Calculated properties

At the DFT (PBEsol) level, ScCuS2 [R-3m] shows a static dielectric constant of 13.6. According to PET-OMAD-S+D3(BJ) (machine-learned potential), Ga2CS [P-4m2] has a bulk modulus B_0 of 113 GPa. According to LDA (VWN), Rh3Si [P4/mmm] has a total magnetic moment per atom of 0.00 Bohr magnetons per atom. According to hybrid DFT (HSE06), Ga3AlN3P [R3m] has a calculated minimum direct band gap of 0.901 eV and a harmonic mean of the directional hole effective masses of 0.392 m0. According to hybrid DFT (HSE06), LaIrSi3 [I4mm] has a calculated bandgap energy of 0.00 eV. Experiment gives it a band gap of 0 eV (a metal, no gap). At the revM11 level, CaBi2HfO6 [R3] (under 6 GPa) shows a calculated bandgap energy of 9.22 eV. At the DFT (r2SCAN) level, RuIrGa2 [P4/mmm] shows a direction-averaged ρλ of 10.84 10⁻¹⁶ Ω m², an in-plane ρ_0 × λ (⊥ c) of 10.87 10⁻¹⁶ Ω m², a ρλ figure of merit for c-axis transport of 10.76 10⁻¹⁶ Ω m², a Poisson's ratio (Voigt–Reuss–Hill average) of 0.304, an aggregate compressional wave velocity V_P of 5.372 km s⁻¹ and a polycrystalline shear wave velocity of 2.852 km s⁻¹. At the MACE-MPA-0 (machine-learned potential) level, SrSiO3 [Pm-3m] shows an atomic volume of 10.1 Å^3/atom. Experimentally, SrSiO3 (C2/c) has a volume of 14.92 Å³/atom (293 K, diffraction). According to DFT (r2SCAN), RbKAuAs [P2_1/m] has an a-axis lattice constant of 6.232 angstrom, a cell parameter along the b axis of 6.374 angstrom, a unit cell dimension c of 6.564 angstrom, a density ρ of 5.269 g/cc, a ⟨d_NN⟩ of 2.974 angstrom and a conventional-cell β of 106.6 deg. According to M06-HF, NaTlSe2S [Cm] has a calculated bandgap energy of 5.85 eV. At the PET-OMat-S (machine-learned potential) level, Pd2Si [P4/nmm] shows an atomic volume of 14.9 Å^3/atom. Experimentally, Pd2Si (P-62m) has a volume of 13.94 Å³/atom (diffraction). According to WC, MgCu2S2Se [I-4m2] has an atomic volume of 20.1 Å^3/atom. According to hybrid DFT (HSE06), Mg2SiO4 [P-3m1] has a calculated bandgap energy of 6.67 eV. As measured, Mg2SiO4 (forsterite, Pnma) has a band gap of 8.8 eV. At the hybrid DFT (HSE06) level, KSbTe2 [P4mm] shows a density ρ of 4.368 g/cc, a ⟨d_NN⟩ of 2.974 angstrom, an a-axis lattice constant of 4.450 angstrom and a ⟨d⟩ from the K site to its 6 NNs of 3.581 angstrom. According to HISS, ZnAg [R-3m] has a DOS within ~0.2 eV of E_F of 0.229 states/eV per atom and a mean Fermi velocity ⟨v_F⟩ of 14.34 10⁵ m/s. According to rev-vdW-DF2, CaInAlGe2 [P3m1] (at the lattice parameters of SrInAlGe2) has a DOS within ~0.2 eV of E_F of 0.136 states/eV per atom. According to DFT (r2SCAN), wurtzite mercury sulfide has a softest optical mode frequency at q = 0 (negative if unstable) of 21.93 cm^-1. According to DFT (PBEsol), Zr3TaNi2 [Fmm2] (remark: without LO-TO splitting) has a top zone-centre optical mode of 261 cm^-1. At the vdW-DF3-opt1 level, KHI2 [I4/mcm] (ε_biax = +3% in the (001) plane, all other strains zero) (remark: without LO-TO splitting) shows a top zone-centre optical mode of 786 cm^-1. According to HSE06+D3(BJ), ZrTiSe2Te2 [P3m1] has a DOS within ~0.2 eV of E_F of 0.206 states/eV per atom, a Hill shear modulus of 28.89 GPa, a Young's modulus E in the Hill approximation of 69.54 GPa, an elastic stiffness c11 of 96.76 GPa, an elastic stiffness c12 of 18.35 GPa and an elastic stiffness c13 of 18.65 GPa. According to r2SCAN+D4, Sr5AsP7 [Cm] has a harmonic mean of the directional hole effective masses of 0.688 m0. According to DFT (PBEsol), NbWMo4 [Cmmm] has an atomic volume of 15.7 Å^3/atom. At the hybrid DFT (HSE06) level, Sc3As2S [P-3m1] (ε_biax = +3.6% in the (0001) plane, all other strains zero) shows a DOS within ~0.2 eV of E_F of 0.271 states/eV per atom, an elastic strain energy of 33.03 meV/atom and a direction-averaged in-plane stress σ_ip (positive for tension) of 6.978 GPa. According to DFT (LDA), AuBiOS [Cmme] (remark: without LO-TO splitting) has a top zone-centre optical mode of 438 cm^-1.